Calculated properties

At the r2SCAN+rVV10 level, the (211) facet of tetragonal BaNd$_{2}$S$_{4}$ (I$\bar{4}$2d) shows a surface energy of 0.88 J/m2.

According to r2SCAN+rVV10, Ba2BiFeS5 (Pnma) has a volume of 26.4 Å³/atom. Experiment gives Ba2BiFeS5 (Pnma) a volume of 26.52 Å³/atom (293 K, diffraction).

According to the study of adsorption in HSE06 (starting from r2SCAN's structures), the (001) facet of tetragonal BaIrGe$_{3}$ (I4mm) has an adsorption energy of C by HSE06 of 3.08 eV.

According to r2SCAN, a V$_{\mathrm{O}}^{0}$ center in triclinic Fe$_{4}$Ta$_{2}$O$_{9}$ (P$\bar{1}$) has a change of the net moment by a vacancy of 0.00 μB.